SrCu2Ga2 (P4/nmm) was studied in r²SCAN, where its density equals 6.254 g/cm3, its mean nearest-neighbor separation equals 2.647 angstrom, its cell parameter a equals 4.270 angstrom, its lattice constant c equals 10.31 angstrom and its mean first-shell distance at the Cu site equals 2.502 angstrom.
Lu3NbO7 (Pnma) was studied in DFT-LDA (remark: doubtful: it includes the strain energy of another functional's geometry), where its formation enthalpy equals -3.7 eV/atom.
La2Fe2CoPtB4 (C222) (-1.5% uniaxial strain along [001]) was studied in GGA-PBEsol, where its theoretical E_gap equals 0.0 eV.
HfZrOsCo (F-43m) was studied in GGA-PBEsol, where its formation enthalpy equals -0.5 eV/atom.
MnPt2PdCo2 (P4mm) was studied in SevenNet-l3i5 (machine-learned potential), where its min. optical phonon freq. at Γ (imag. as negative) equals 58.30 1/cm.
Within MACE-MPA-0 (machine-learned potential), YCo3 (R-3m) (+0.8% uniaxial strain along [0001]) is found to have a strain-induced change in total energy of 0.442 meV per atom and a uniaxial normal stress (compression negative) of 1.209 GPa.
Within GGA-PBEsol, KLiSeO4 (Imm2) (Imm2 order) is found to have a V/N of 21 Å³ per atom.
Sc4FeZn (P4/mmm) was studied in HSE, where its V/N equals 20 Å³ per atom.
Al3BNAs3 (Cm) was studied in GGA-PBEsol, where its formation enthalpy equals -0.3 eV/atom.
Within PET-OMAD-S (machine-learned potential), Ru7Al3 (C2/m) is found to have a VRH shear modulus G of 94.35 GPa, a Young's modulus (Voigt–Reuss–Hill average) of 251.0 GPa, a Hill-averaged Poisson ratio of 0.330, a polycrystalline longitudinal sound velocity of 6.176 km s⁻¹, a S-wave velocity of the polycrystalline material of 3.109 km s⁻¹ and a Θ_D (elastic) of 436.9 K.
SrBiFeTiO6 (R3) was studied in optB88-vdW+U (remark: not the ground state), where its maximum spin magnetic moment on a single atom equals 4.236 μB.
Within HSE06+D3(BJ), C28H24N2O4S4 (P-1) (at 2 GPa) is found to have a V/N of 9 Å³ per atom. Experimentally, C28H24N2O4S4 (P-1) at ambient pressure has a volume of 10.78 Å³/atom (296 K, diffraction).
LaHfPO6 (P312) (on the lattice of LaHfSbO6) was studied in HSE, where its theoretical E_gap equals 4.3 eV.
Sn5GeN8 (R-3m) was studied in HSE, where its theoretical minimum vertical band gap equals 1.475 eV.
Mn2Zr2CSn2 (I4/mmm) was studied in SevenNet-l3i5 (machine-learned potential) (remark: doubtful: the cell is unstable against strain in DFT), where its second-order elastic constant C44 equals 22.05 GPa, its Hill-averaged Poisson ratio equals 0.381, its polycrystalline longitudinal sound velocity equals 4.982 km s⁻¹, its S-wave velocity of the polycrystalline material equals 2.187 km s⁻¹ and its Θ_D (elastic) equals 284.9 K.
Within GGA-PBEsol, BaRhSi (P2_13) is found to have a formation enthalpy of -0.7 eV/atom.
Within r²SCAN, SbNiF6 (R-3) (at 4.5 GPa) is found to have a magnetic moment per atom of 0.1 Bohr magnetons per atom.
RbCaSbCl6 (P312) was studied in HSE, where its V/N equals 35 Å³ per atom.
Within GGA-PBEsol, TiMnCo6 (P4/mmm) (+0.5% biaxial strain in the (001) plane) is found to have a N(E) within ~0.2 eV of E_F of 1.225 states/eV per atom, a degree of spin polarisation around E_F of 24.56 %, a maximum spin magnetic moment on a single atom of 1.662 μB, a strain-induced change in total energy of 0.695 meV per atom and a mean in-plane stress σ_∥ (positive = tensile) of 1.809 GPa.
Within PET-OMAD-S (machine-learned potential), Sc5PdSn4 (P4/mmm) is found to have a min. optical phonon freq. at Γ (imag. as negative) of 37.79 1/cm.
SnGeSi8 (Imm2) (-1% uniaxial strain along [001]) was studied in SCAN+rVV10, where its strain-induced change in total energy equals 0.778 meV per atom and its uniaxial normal stress (compression negative) equals -1.172 GPa.
Within HSE, MgCoNi3O8 (R-3m) (+3% biaxial strain in the (11-20) plane) is found to have a V/N of 10 Å³ per atom.
Within HSE06+D3, AuFeFBr3 (P1) is found to have a V/N of 31 Å³ per atom.
Within HSE, Pt2S2SeTe (Cm) is found to have a theoretical E_gap of 0.0 eV.
Within HSEsol, La2NiSb (Pnma) (+2% uniaxial strain along [001], other dimensions held) is found to have a N(E) within ~0.4 eV of E_F of 0.609 states/eV per atom, a strain-induced change in total energy of 2.585 meV per atom and a uniaxial normal stress (compression negative) of 1.488 GPa.
Within r²SCAN, Rb2KCu3P2 (R-3m) is found to have a formation enthalpy of -0.4 eV/atom.
tetragonal MoO2 was studied in r²SCAN, where its cell parameter a equals 4.638 angstrom, its lattice constant c equals 3.195 angstrom, its density equals 6.181 g/cm3 and its mean nearest-neighbor separation equals 2.000 angstrom. As measured, it has a = 4.847, c = 2.814 Å (diffraction). As measured, MoO2 (P21/c) has a density of 6470 kg/m³ (298 K).
PtPd6Cd (P4/mmm) was studied in PET-OMat-S (machine-learned potential) (remark: without LO-TO splitting), where its highest-frequency Γ mode without LO–TO splitting equals 198 1/cm.
InGa3AsPSb2 (I212121) was studied in r²SCAN+rVV10 (remark: doubtful: it includes the strain energy of another functional's geometry), where its formation enthalpy equals -0.3 eV/atom.
Within DFT-LDA, NbMnAs (P-62m) (remark: not the ground state; doubtful: it relaxed to a cell whose proportions differ from the given one's by over 8%) is found to have a magnetic moment per atom of 0.1 Bohr magnetons per atom.
Within SevenNet-0 (machine-learned potential), Rh4Zn3Sn (I4/mmm) is found to have a V/N of 15 Å³ per atom.
Within HSE, CuGa2PS2 (I-4m2) (+1.5% uniaxial strain along [001]) is found to have a theoretical minimum vertical band gap of 1.612 eV and a directionally averaged hole effective mass (harmonic mean) of 0.404 m0.